{"compound": "chalcopyrite ZnGeAs2", "space_group": "I-42d", "system": "Re substituting for Zn, 1 in 8", "method": "r2SCAN meta-GGA", "lattice constant a [Å]": 5.681, "lattice constant c [Å]": 11.25, "mean distance from the doped site to its 4 nearest neighbours [Å]": 2.371, "change in volume per atom [%]": 0.677}
{"compound": "Ta2Pt4Ni3", "system": "(001) film, about 8 Å thick (on the ordered crystal's own axes), with Ru for the outermost Ni", "method": "DFT (PBEsol)", "work function [eV]": 4.57}
{"compound": "GaMoO₄F(100) slab", "space_group": "P4/nmm", "system": "13.6-Å-thick slab", "method": "r2SCAN meta-GGA", "ionization energy [eV]": 8.41}
{"compound": "hexagonal La2O3", "space_group": "P-3m1", "system": "(10-11) surface, 8.9 Å film", "method": "DFT (PBEsol)", "electron affinity [eV]": 1.01, "lab value": "La2O3 (P-3m1): electron affinity = 1.9 eV"}
{"compound": "Cd₃Zn₃TeS₃Se₂", "space_group": "Cm", "method": "HSE06 hybrid DFT", "mean distance from S to its 4 nearest neighbours [Å]": 2.483, "mean distance from Te to its 4 nearest neighbours [Å]": 2.656}
{"compound": "In₄GaAsSb₄(112̄0) slab", "space_group": "R3m", "system": "6.7-Å-thick slab", "method": "DFT (PBEsol)", "surface energy [J/m2]": 0.48}
{"compound": "MgSc₃In₂(101̄0) slab", "space_group": "P3̄m1", "system": "12.9-Å-thick slab", "method": "DFT (PBEsol)", "surface energy [J/m2]": 1.33}
{"compound": "TaVPd6", "space_group": "P4/mmm", "system": "Zr substituting for Ta, 1 in 4", "method": "DFT (PBEsol)", "density of states within about 0.4 eV of the Fermi level [states/eV per atom]": 0.701, "net spin moment of the cell [μB]": 8.012, "largest spin moment on one atom [μB]": 1.921}
{"compound": "MAX-phase V₂GaC(112̄0) slab", "system": "5.8-Å-thick slab", "method": "DFT-LDA", "work function [eV]": 4.20}
{"compound": "SnGe3", "space_group": "I-42d", "system": "(110) surface, 10.4 Å film, hydrogen-capped", "method": "HSE06 hybrid DFT", "electron affinity [eV]": 3.48}
{"compound": "Sr₂Pd₄ZnP₃", "space_group": "P4̄m2", "system": "Cu atom occupying a Pd lattice site (Cu_Pd) (site 1 of 3), sublattice concentration 1/16", "method": "vdW-DF3-opt1", "density of states within about 0.4 eV of the Fermi level [states/eV per atom]": 0.461}
{"compound": "SrPtTeO₆", "space_group": "P312", "system": "neutral Sr self-interstitial (Srᵢ), supercell of 27 atoms", "method": "r2SCAN meta-GGA", "calculated widest gap near the Fermi level [eV]": 1.375, "calculated gap between filled and empty levels [eV]": 1.375}
{"compound": "Ti₃Ag₂", "space_group": "I4/mmm", "system": "neutral Ti-on-Ag antisite defect (Ti_Ag), silver-rich, 25 atoms/cell", "method": "MACE-MPA-0 (machine-learned potential)", "remark": "doubtful: it relaxed to a cell whose proportions differ from the given one's by over 8%", "defect formation energy [eV]": 0.52}
{"compound": "Li₃Tl", "space_group": "Fm3̄m", "system": "Sn atom occupying a Tl lattice site (Sn_Tl), sublattice concentration 1/8", "method": "r2SCAN+SOC", "density of states within about 0.4 eV of the Fermi level [states/eV per atom]": 0.364}
{"compound": "Rb2KTcO4", "space_group": "I-4", "system": "(100) surface, 9.5 Å film", "method": "r2SCAN meta-GGA", "calculated band gap [eV]": 0.37}
{"compound": "BaCaMgZn", "space_group": "F4̄3m", "system": "neutral Zn vacancy (V_Zn), supercell of 32 atoms", "method": "HSE06 hybrid DFT", "density of states within about 0.4 eV of the Fermi level [states/eV per atom]": 0.748}
{"compound": "monoclinic CoGe", "space_group": "C2/m", "method": "PET-OMat-S (machine-learned potential)", "energy of formation [eV/atom]": -0.22}
{"compound": "Ca₂Mg₃Zn(101̄0) slab", "space_group": "P6₃/mmc", "system": "15.9-Å-thick slab", "method": "HSE06 hybrid DFT", "work function [eV]": 3.14}
{"compound": "β-InSe", "space_group": "P63/mmc", "method": "HSE06 hybrid DFT", "calculated widest gap near the Fermi level [eV]": 1.216, "calculated gap between filled and empty levels [eV]": 1.216, "lab value": "band gap = 1.28 eV"}
{"compound": "ScHfPd4Ga2", "space_group": "P-6m2", "system": "neutral O interstitial, 32-atom cell", "method": "rev-vdW-DF2", "density of states within about 0.4 eV of the Fermi level [states/eV per atom]": 0.516}
{"compound": "RhPt₃Sb₈", "space_group": "R3̄", "method": "DFT (PBEsol)", "lowest optical phonon at the zone centre (negative if imaginary) [cm⁻¹]": 71.42}
{"compound": "ScNbRuRh(110) slab", "space_group": "F4̄3m", "system": "11.2-Å-thick slab", "method": "r2SCAN-L", "density of states within about 0.2 eV of the Fermi level [states/eV per atom]": 0.704}
{"compound": "Mg₄Ag₅Bi", "space_group": "P4/mmm", "system": "Sn atom occupying a Bi lattice site (Sn_Bi), sublattice concentration 1/4", "method": "vdW-DF-cx", "remark": "doubtful", "density of states within about 0.4 eV of the Fermi level [states/eV per atom]": 0.270}
{"compound": "BaRh₂Zn(101̄0) slab", "space_group": "R3̄m", "system": "7.7-Å-thick slab", "method": "MACE-MPA-0 (machine-learned potential)", "surface energy [J/m2]": 1.04}